Simulation summary

- Cs2HF (R-3m), -1.2% uniaxial strain along [0001]: HSE06@PBE calculated band gap 4.24 eV
- Pt3NiGe2Si2 (Pm), +2% biaxial strain in the (100) plane: DFT (PBE) calculated band gap 0.00 eV
- Ir2Ca2O5 (Pbam), keeping the Ca2Co2O5 lattice: HSE06 hybrid DFT calculated band gap 0.00 eV
- tetrataenite (FeNi): AM05+SOC calculated band gap 0.00 eV
- Fe3PtCo2 (P4/mmm): LDA (VWN) calculated band gap 0.00 eV
- wurtzite silicon carbide, pressurized to 15 GPa: HSE06 hybrid DFT calculated band gap 3.18 eV; vs measured: SiC (2H, P63mc) at ambient pressure: band gap 3.3 eV (indirect)
- CSi5N8 (I-4), -0.5% uniaxial strain along [001]: HSE06@PBE calculated band gap 3.68 eV
- Al2GaAsSb2 (Pm): DFT (PBEsol) calculated band gap 0.31 eV
- LuNbP2I2 (Pm): TASK calculated band gap 1.47 eV
- ordered GaTe0.5Se0.5 (R3m): PBE+D3(BJ) calculated band gap 0.29 eV; vs measured: GaTe0.5Se0.5 (alloy, monoclinic, C2/m): band gap 1.8 eV (nanostructure, photoluminescence)
- ordered Sn0.5625Si0.4375 (Cm), under biaxial strain of +3.6% in the (001) plane, other dimensions fixed: B3LYP calculated band gap 0.55 eV
- ordered Hf0.5Zr0.5O2 (I4_1/a): HSE06@PBE calculated band gap 6.29 eV
- Al6GaNAs6 (Cm): r2SCAN meta-GGA calculated band gap 1.06 eV
- wurtzite copper hydride, biaxial ε∥ = -2%, (10-10) plane: DFT (PBE) calculated band gap 0.72 eV
- SbCrN (P4/nmm): WC calculated band gap 0.00 eV
- ordered Sr0.5Ca0.5F2 (R-3m), biaxial ε∥ = +3%, (0001) plane: DFT (PBE) calculated band gap 6.58 eV
- ordered MoS1.75Se0.25 (P3m1), pressurized to 4 GPa: DFT-LDA calculated band gap 0.30 eV
- GaSc2BiN4 (C2/m): DFT (PBE) calculated band gap 1.09 eV
- ordered Na0.5Li0.5NbSe3 (R32), pressurized to 6 GPa: r2SCAN meta-GGA calculated band gap 0.00 eV
- Ca2P (R-3m), -1% biaxial strain in the (0001) plane: r2SCAN+D3(BJ) calculated band gap 0.00 eV
- argutite (germanium dioxide), under uniaxial strain of -3.6% in the [001] direction, other dimensions fixed: DFT (PBEsol) calculated band gap 2.21 eV; vs measured: unstrained GeO2 (rutile, P42/mnm): band gap 4.68 eV (10 K, optical absorption)
- antifluorite lithium telluride (Fm-3m), under uniaxial strain of +0.75% in the [001] direction: PBE0@PBE calculated band gap 3.81 eV
- ZnCd2Te3 (P3m1), under biaxial strain of -3.6% in the (0001) plane, other dimensions fixed: DFT (PBEsol) calculated band gap 0.74 eV
- Pt3Co2Rh (P4/mmm): optB86b-vdW calculated band gap 0.00 eV